Calculated properties

1. tetragonal InSnTe2 (space group P4/mmm), -1% biaxial strain in the (001) plane: r2SCAN meta-GGA out-of-plane strain ε_⊥ for the (001) orientation 1.300 %
2. BaSrZr2S6 (space group P-6m2): DFT (PBE) average volume per atom 25.3 Å^3/atom
3. tetragonal LaBiAl2O6 (space group P4/mmm): DFT (PBE) density 7.538 g cm⁻³, average nearest-neighbor distance 2.054 Å, lattice parameter a 3.801 Å, unit-cell parameter c 7.591 Å, mean distance d_avg of the 12 nearest atoms from the Bi site 2.689 Å
4. orthorhombic boron nitride (space group Fmm2), -1% uniaxial strain along [001]: rev-vdW-DF2 lattice parameter a 2.518 Å, length of lattice vector b 6.543 Å, unit-cell parameter c 4.301 Å, density 2.326 g cm⁻³, average nearest-neighbor distance 1.438 Å, smallest first-neighbour distance of nitrogen 1.438 Å; vs expt.: unstrained BN (phase not stated): density 2.3 g/cm³ (pyrolytic)
5. Sn4SSe7 (space group Pm): rev-vdW-DF2 (remark: doubtful: the gap is so narrow that the bands may be inverted) directionally averaged hole effective mass (harmonic mean) 0.447 m_e
6. SrPbNb2O6 (space group P4/mmm): r2SCAN meta-GGA average volume per atom 13.3 Å^3/atom
7. monoclinic Au2PbS3 (space group Cc): PET-OMat-S (machine-learned potential) average volume per atom 35.2 Å^3/atom
8. rhombohedral magnesium silicon nitride (space group R3m), +3% biaxial strain in the (0001) plane: DFT (PBE) (remark: doubtful) ε_∞ (isotropic average) 5.051
9. HfSiO4 (space group P21/c): DFT (PBEsol) ΔH_f -3.10 eV/atom; vs expt.: HfSiO4 (hafnon (zircon structure), I41/amd): formation enthalpy -2050.6 kJ/mol, or -3.5422 eV/atom (298 K, drop solution calorimetry)
10. defect chalcopyrite zinc indium telluride, at 3 GPa: PET-OMat-S (machine-learned potential) average volume per atom 31.9 Å^3/atom
11. monoclinic Mg3Hg3Se5S (space group Cm), +1.5% biaxial strain in the (001) plane: GLLB-SC conduction-band effective mass 0.08 m_e
12. ThCr2B6 (space group Immm), -2% uniaxial strain along [001]: SevenNet-l3i5 (machine-learned potential) strain energy E_s 4.164 meV/atom, stress along the uniaxial loading direction (positive for tension) -6.988 GPa
13. tetragonal ordered SrTi0.5Zr0.5O3 (space group I4/m): DFT (PBEsol) density 5.340 g cm⁻³, average nearest-neighbor distance 2.099 Å, lattice parameter a 5.619 Å, unit-cell parameter c 8.084 Å, mean distance d_avg of the 6 nearest atoms from the Zr site 2.078 Å
14. cubic ErNi4Ag (space group F-43m): MACE-MPA-0 (machine-learned potential) polycrystalline shear modulus in the Voigt-Reuss-Hill approximation 64.54 GPa, Hill-averaged Young's modulus 168.6 GPa, C11 217.1 GPa, C12 109.2 GPa, C44 72.76 GPa, Hill-averaged Poisson ratio 0.306
15. rhombohedral Hf2Ti2CN3 (space group R3m), +2% biaxial strain in the (0001) plane: PET-OMat-S (machine-learned potential) average volume per atom 11.2 Å^3/atom
16. Sr2LaTaO6 (space group Pmm2): DFT (PBEsol) conduction-band effective mass 0.51 m_e
17. cubic strontium hafnium oxide (space group Pm-3m): SevenNet-0 (machine-learned potential) longitudinal sound speed in the polycrystalline material 6.353 km/s, polycrystalline shear wave velocity 3.624 km/s, Debye temperature Θ_D from the average sound velocity 495.1 K; vs expt.: SrHfO3 (orthorhombic perovskite, Pnma): longitudinal speed of sound 6118 m/s (ceramic, 298 K, 91% dense, ultrasonic pulse-echo), transverse speed of sound 3531 m/s (ceramic, 298 K, 91% dense, ultrasonic pulse-echo), Debye temperature 490 K (ceramic, from elastic constants, 91% dense, ultrasonic pulse-echo)
18. tetragonal Mn3Sn2Ge3As6 (space group I-4): DFT (PBE) highest spin magnetic moment among all atomic sites 3.090 Bohr magnetons
19. triclinic Si2GeN4 (space group P1), +1% uniaxial strain along [010], other dimensions held: r2SCAN meta-GGA lowest optical phonon frequency at Γ (imaginary shown as negative) 153.3 1/cm, ε_∞ (isotropic average) 4.274, n_∞ (orientational average) 2.067
20. orthorhombic AuBiMo2O6 (space group Pmm2): DFT (PBEsol) average volume per atom 12.9 Å^3/atom
21. rhombohedral ordered Hg0.5Zn0.5Se (space group R3m), +2.4% biaxial strain in the (11-20) plane: PET-MAD-S 1.6 (machine-learned potential) average volume per atom 26.8 Å^3/atom
22. Sr3ZrHf2O9 (space group P4/mmm), -0.75% biaxial strain in the (110) plane: DFT (PBEsol) average volume per atom 13.8 Å^3/atom
23. elemental bismuth-I: r2SCAN meta-GGA average volume per atom 36.6 Å^3/atom; vs expt.: volume 35.38 Å³/atom (diffraction)
24. monoclinic Ti3WSi8 (space group Cm): DFT-LDA calculated band gap 0.00 eV
25. tetragonal anhydrous lithium hydroxide (space group P4/nmm), -0.8% uniaxial strain along [110]: PET-MAD-S 1.6+D3(BJ) (machine-learned potential) average volume per atom 8.2 Å^3/atom; vs expt.: unstrained LiOH (P4/nmm): volume 9.08 Å³/atom (diffraction)
26. Sc5AlN6 (space group C2/m): DFT (PBE) calculated lowest direct band-gap energy E_dir 0.431 eV
27. hexagonal KYAg10 (space group P6/mmm), +1.6% uniaxial strain along [1-100], other dimensions held: vdW-DF electronic density of states near the Fermi level (within about 0.4 eV) 0.418 states/eV per atom
28. trigonal ordered GaTe0.25Se0.5S0.25 (space group P3m1): PET-OMat-S+D3(BJ) (machine-learned potential) (remark: without LO-TO splitting) highest optical phonon frequency at Γ 308 1/cm
29. HfZr5N6 (space group C2/m), +0.75% biaxial strain in the (010) plane: r2SCAN meta-GGA maximum distance from Hf to its first-shell neighbors 2.261 Å, out-of-plane strain ε_⊥ for the (010) orientation -0.511 %
30. rhombohedral PbBi2HfO6 (space group R32), at 6 GPa: r2SCAN meta-GGA conduction-band effective mass 2.23 m_e
31. tetragonal YCd4SbO4 (space group P4/mmm), at 2.5 GPa: PET-OMAD-S (machine-learned potential) average volume per atom 17.1 Å^3/atom
32. tetragonal Cs2AgScCl6 (space group P4/mmm): DFT (PBEsol) lowest optical phonon frequency at Γ (imaginary shown as negative) 35.67 1/cm